At the DFT (r2SCAN) level, LiOsO3 (lithium osmium oxide) [C2/m] shows a max. atomic moment of 1.24 Bohr magnetons and a saturation magnetization of 0.00 T.
At the DFT (r2SCAN) level, Na2Ba4W2O11 (sodium barium tungsten oxide) [Amm2] shows a theoretical minimum direct energy gap of 3.87 eV.
At the r²SCAN+rVV10 level, BaPdSi2O6 [I4/mmm] shows a volume per atom of 14 Å³/atom.
According to hybrid DFT (HSE06), MgInAlTe4 (magnesium indium aluminum telluride) [I-4] has a theoretical minimum direct energy gap of 1.81 eV.
According to DFT (r2SCAN), LiLuGeO4 [P2/c] has a heat of formation of -2.6 eV per atom.
At the hybrid DFT (HSE06) level, Ba2CaCl6 (barium calcium chloride) [P21/c] shows a theoretical band gap Eg of 6.6 eV.
At the DFT (r2SCAN) level, CoAs2 (cobalt arsenide) [Pbca] shows a volume per atom of 15 Å³/atom. When CoAs2 (P21/c) is measured, the volume is 15.42 Å³/atom (diffraction).
At the DFT (r2SCAN) level, Ca2FeReO6 (calcium iron rhenium oxide) [P21/c] shows a magnetic moment per atom of 0.3 Bohr magnetons per atom. Measurements on it find a saturation moment per atom of 0.24 μB (double perovskite).
At the r²SCAN0 level, SiS2 [I4/mcm] shows a theoretical band gap Eg of 5.1 eV.
At the DFT (r2SCAN) level, RbRh2P2 (rubidium rhodium phosphide) [I4/mmm] shows a crystallographic density Dx of 5.57 g/cm^3, an energy relative to competing phases of -107 meV/atom, an atomisation energy per atom of 4.53 eV per atom and a Fermi-level density of states of 0.27 per eV per atom.
According to hybrid DFT (HSE06), Ba2CaTeO6 [Fm-3m] has a volume per atom of 15 Å³/atom.
According to r²SCAN+D4, ZrCl2 (zirconium chloride) [C2/m] has a heat of formation of -1.9 eV per atom. Measurements on ZrCl2 (phase not stated) find a formation enthalpy of -502 kJ/mol (298.15 K).